{"formula": "BaAgTeF", "sg": "P4/nmm, tetragonal", "xc": "r2SCAN", "volume per atom [A^3/atom]": 25}
{"formula": "MnGe2 (manganese germanide)", "sg": "I4/mcm, tetragonal", "xc": "r2SCAN", "volume per atom [A^3/atom]": 15}
{"formula": "Li5Ni3Mn2O10 (lithium nickel manganese oxide)", "sg": "P-1, triclinic", "xc": "r2SCAN+U", "volume per atom [A^3/atom]": 8}
{"formula": "wolframite-type nickel tungsten oxide", "xc": "r2SCAN", "volume per atom [A^3/atom]": 11, "experimental value": "volume = 10.65 Å³/atom (diffraction)"}
{"formula": "La3Sb2S", "sg": "P-3m1, trigonal", "xc": "r2SCAN", "volume per atom [A^3/atom]": 32}
{"formula": "intermetallic BaPd2In", "sg": "Pnma, orthorhombic", "xc": "LDA", "volume per atom [A^3/atom]": 23}
{"formula": "Ba8Sb4H2O", "sg": "I4/mmm, tetragonal", "xc": "r2SCAN", "volume per atom [A^3/atom]": 34}
{"formula": "TaFeSi2 (tantalum iron silicide)", "sg": "Immm, orthorhombic", "xc": "r2SCAN", "volume per atom [A^3/atom]": 13}
{"formula": "HfVF6", "sg": "Fm-3m", "xc": "r2SCAN", "volume per atom [A^3/atom]": 17, "experimental value": "volume = 16.25 Å³/atom (diffraction)"}
{"formula": "barium metatantalate (BaTa2O6)", "sg": "P-31m, trigonal", "xc": "HSE06", "volume per atom [A^3/atom]": 16}
{"formula": "Mn3B (manganese boride)", "sg": "Cmcm, orthorhombic", "xc": "r2SCAN", "volume per atom [A^3/atom]": 11}
{"formula": "Sr2SiO4", "sg": "P-3m1", "xc": "r2SCAN", "volume per atom [A^3/atom]": 16}
{"formula": "Ba2GeSe", "sg": "Cmcm, orthorhombic", "xc": "r2SCAN+rVV10", "volume per atom [A^3/atom]": 35}
{"formula": "BeGeN2", "sg": "Pna21, orthorhombic", "xc": "r2SCAN", "volume per atom [A^3/atom]": 9}
{"formula": "Mg2ZnAs2", "sg": "P3m1", "xc": "r2SCAN+rVV10", "volume per atom [A^3/atom]": 20}
{"formula": "Li3BO3", "sg": "P21/c", "xc": "r2SCAN", "volume per atom [A^3/atom]": 9, "experimental value": "volume = 8.74 Å³/atom (diffraction)"}